At the LDA level, SC16 GaAs (Pa-3) (+1.5% biaxial strain in the (111) plane) shows a unit cell dimension a of 6.938 Å, a theoretical density of 5.755 g/cm³, an average nearest-neighbor distance of 2.424 Å, a minimum first-shell coordination distance d_min of As of 2.418 Å, a maximum distance from As to its first-shell neighbors of 2.511 Å and a strain perpendicular to the (111) plane of -0.928 %. As measured, unstrained GaAs (zincblende, F-43m) has a density of 5.32 g/cm³ (300 K).
At the PBEsol level, GeSi7 (R3m, No. 160) shows a volume per atom of 20.4 Å³ per atom.
At the r²SCAN level, Ag2CuSn (P2_1/m, No. 11) (biaxial ε_∥ = +2%, (001) plane) shows a volume per atom of 17.4 Å³ per atom.
At the MACE-MPA-0 (machine-learned potential) level, HfTiGe2O8 (I-4, No. 82) shows a volume per atom of 10.1 Å³ per atom.
According to GW (G0W0 from PBE), zincblende SiGe has a calculated direct gap E_g,dir of 2.117 eV.
According to PBE, AlNbRu2 (P4/mmm, No. 123) has a volume per atom of 14.8 Å³ per atom. Experimentally, AlNbRu2 (Fm-3m) has a volume of 14.43 Å³/atom (diffraction).
According to PBE, Pb2ZrSnO6 (I4mm, No. 107) (lattice fixed to that of Pb2ZrTiO6) has a calculated band gap E_g of 2.36 eV.
According to PET-MAD-S 1.6 (machine-learned potential), BaIn2P2 (P6_3/mmc, No. 194) has a formation energy per atom of -0.78 eV/atom.
At the PBE+D3(BJ) level, ZnSiN2 (R3m, No. 160) shows a formation energy per atom of -0.59 eV/atom.
At the PBEsol level, wurtzite ZnTe (P63mc) shows a c33 of 98.68 GPa and a c44 of 19.53 GPa.
At the MACE-MPA-0 (machine-learned potential) level, TiP (Fm-3m) (started as C2/m) shows a total-energy difference E − E_P63/mmc of -14.90 meV per atom.
According to rSCAN, Zn4CdS5 (I-4m2, No. 119) has an electron effective mass of 0.19 m0.